With r²SCAN, we obtain for Y2Au2Ga intermetallic in Cmmm (remark: without LO-TO splitting) a highest optical phonon frequency at Γ of 174 cm⁻¹.

Calculations on ZrPtPdIn intermetallic in F-43m with PBEsol (remark: without LO-TO splitting) yield a highest optical phonon frequency at Γ of 167 cm⁻¹.

With r²SCAN, we obtain for ordered Ba0.25Sr0.75O in Pm-3m (-1% equibiaxial strain in (001)) (remark: without LO-TO splitting) a highest optical phonon frequency at Γ of 315 cm⁻¹.

With PBEsol, we obtain for AuCoO2 in P63/mmc (remark: without LO-TO splitting) a highest optical phonon frequency at Γ of 645 cm⁻¹.

With PET-OMat-S (machine-learned potential), we obtain for CaRuSn intermetallic in P4/nmm (remark: without LO-TO splitting) a highest optical phonon frequency at Γ of 213 cm⁻¹.

With r²SCAN, we obtain for Si2ClF5 in I4mm (remark: without LO-TO splitting) a highest optical phonon frequency at Γ of 931 cm⁻¹.

With r²SCAN, we obtain for the cobalt iridium germanide CoIrGe2 in Pmn21 (uniaxial [010] strain of +1%) (remark: without LO-TO splitting) a highest optical phonon frequency at Γ of 285 cm⁻¹.

Calculations on Mg2Cd2SSe3 in Amm2 with r²SCAN (remark: without LO-TO splitting) yield a highest optical phonon frequency at Γ of 314 cm⁻¹.

With PBEsol, we obtain for HfFe4Pd intermetallic in F-43m (under +2.25% shear between [110] and [001]) (remark: without LO-TO splitting) a highest optical phonon frequency at Γ of 374 cm⁻¹.

Calculations on MoReS3Te in P3m1 with HSE06+D3(BJ) (remark: without LO-TO splitting) yield a highest optical phonon frequency at Γ of 491 cm⁻¹.

Calculations on lead niobate (PbNb2O6) in C2/m with MACE-MPA-0 (machine-learned potential) (remark: without LO-TO splitting) yield a highest optical phonon frequency at Γ of 795 cm⁻¹.

With HSE06, we obtain for the rhenium aluminum boride ReAlB4 in P6/mmm (remark: without LO-TO splitting) a highest optical phonon frequency at Γ of 917 cm⁻¹.

Calculations on Hg3CdSe2Te2 in R3m with PBEsol (remark: without LO-TO splitting) yield a highest optical phonon frequency at Γ of 166 cm⁻¹.

Calculations on magnesium orthogermanate (Mg2GeO4) in I-42m with HSE06 (remark: without LO-TO splitting) yield a highest optical phonon frequency at Γ of 775 cm⁻¹. When Mg2GeO4 (Fd-3m) is measured, the highest zone-centre phonon is 777 cm⁻¹ (powder, Raman).

Calculations on Sn2Sb2Te5 in P-3m1 with r²SCAN+rVV10 (remark: without LO-TO splitting) yield a highest optical phonon frequency at Γ of 162 cm⁻¹.

With HSE06, we obtain for AlB2-type yttrium disilicide (under +2.4% shear between [0001] and [1-100]) (remark: without LO-TO splitting) a highest optical phonon frequency at Γ of 420 cm⁻¹.